When monoclinic FeUGe (space group #11) is calculated with r²SCAN, the volume is 18.0 Å³ per atom.
We ran r2SCAN+rVV10 on PtGeTe (space group #198) and found that its volume is 20.6 Å³ per atom.
We ran r2SCAN+rVV10 on CuLa3Cl3 (space group #221) and found that its volume is 29.0 Å³ per atom.
When CdCa3O4 (space group #65) is calculated with r2SCAN0, the volume is 13.4 Å³ per atom.
When Ti2CoAl8 (space group P4/mmm) is calculated with r²SCAN, the volume is 15.2 Å³ per atom.
When Tl2Sc2Y2O (space group #139) is calculated with HSE, the volume is 22.2 Å³ per atom.
We ran HSE on Nb6Sr14O29 (space group #1) and found that its volume is 15.6 Å³ per atom.
We ran r2SCAN+D4 on 2H-tungsten diselenide and found that its volume is 20.8 Å³ per atom. In the lab, it shows a volume of 20.15 Å³/atom (diffraction).
When monoclinic wolframite-type copper tungstate is calculated with r2SCAN+U, the volume is 10.9 Å³ per atom. In the lab, CuWO4 (P-1) shows a volume of 11.02 Å³/atom (diffraction).
When Ru3Ca2O8 (space group #12) is calculated with r²SCAN, the volume is 12.8 Å³ per atom.
We ran r²SCAN on NbO5As (space group #129) and found that its volume is 13.0 Å³ per atom.
We ran r2SCAN+U on Cu2Co(AsO4)2 (space group P-1) and found that its volume is 11.9 Å³ per atom.
We ran r2SCAN+rVV10 on YNaP4O12 (space group #9) and found that its volume is 12.2 Å³ per atom.
When NbZrO4F (space group #9) is calculated with r²SCAN, the volume is 12.9 Å³ per atom.
When SnPb2SrTe4 (space group #123) is calculated with r2SCAN+rVV10, the volume is 34.5 Å³ per atom.
We ran r²SCAN on SnRu3C (space group #221) and found that its volume is 13.4 Å³ per atom.
We ran r²SCAN on Heusler AlNi2Sc and found that its volume is 13.6 Å³ per atom.
When NiTh6C4 (space group #63) is calculated with r²SCAN, the volume is 21.0 Å³ per atom.
We ran r²SCAN on Dy2PbO2 (space group #139) and found that its volume is 20.5 Å³ per atom.
We ran r2SCAN+rVV10 on ilmenite-type TlSbO3 (space group #148) and found that its volume is 17.2 Å³ per atom. In the lab, TlSbO3 (P6322) shows a volume of 17.40 Å³/atom (diffraction).
We ran r2SCAN+rVV10 on InMgCuTe3 (space group #8) and found that its volume is 31.0 Å³ per atom.
When Ba2Zn (space group I4/mmm) is calculated with vdW-DF-cx, the volume is 40.2 Å³ per atom.
We ran r²SCAN on ZrLa4ON4 (space group #166) (spin polarization neglected) and found that its volume is 16.6 Å³ per atom.
We ran r²SCAN on Ga3Co2Ti3 (space group #123) and found that its volume is 14.1 Å³ per atom.